DFT results

In experiments on InP (F-43m), a = 5.869 Å (zincblende, table headed low temperature). vdW-DF2 gives zinc-blende InP (F-43m) a lattice parameter a of 6.108 Å. PBE+D3 predicts that Ti<sub>5</sub>Si<sub>3</sub> (No. 193) has a Ti spin moment of 0.00 μB. As measured, CuSO4 (Pnma) has a volume of 11.27 Å³/atom (100 K, diffraction). vdW-DF2 gives chalcocyanite (CuSO<sub>4</sub>) a volume per atom of 12.4 A^3/atom. HSE06+D3 gives GdPd (No. 63) a total magnetic moment per atom of 3.67 Bohr magnetons per atom. Experiment gives CaMoO4 (I41/a) a = 5.223, c = 11.43 Å (scheelite type). HSEsol gives scheelite-type CaMoO4 (I41/a) a lattice parameter a of 5.183 Å and a c of 11.260 Å. LDA predicts that Ag2In2GeSe6 (Cc) has an enthalpy of formation of -0.30 eV/atom. When LaScO3 (Pnma) is measured, a = 5.791, b = 8.095, c = 5.68 Å (diffraction, on the paper's own axes). vdW-DF2 gives orthorhombic LaScO3 (Pnma) a lattice parameter a of 5.928 Å, a lattice parameter b of 8.266 Å and a c of 5.784 Å. As measured, NaCeP2Se6 (P21/c) has a volume of 25.52 Å³/atom (293 K, diffraction). SCAN predicts that NaCeP<sub>2</sub>Se<sub>6</sub> (No. 14) has a volume per atom of 25.7 A^3/atom. HSE06+D3 predicts that EuPd<sub>2</sub>Si<sub>2</sub> (No. 139) has an enthalpy of formation of -0.90 eV/atom. HSE06 gives CoTiO<sub>3</sub> (No. 148) (geometry optimized at the r²SCAN+U level) (remark: on the structure from r²SCAN+U, of the electrons alone, at long wavelengths) a refractive index (RI) of 2.27 and a birefringence magnitude of 0.173. HSE06+D3 predicts that SrCu<sub>2</sub>O<sub>2</sub> (No. 141) has a volume per atom of 14.0 A^3/atom. Measurements on BeO (P63mc) find a Debye temperature of 1173 K. B3LYP gives wurtzite BeO a Debye temperature (Θ<sub>D</sub>) of 1292 K.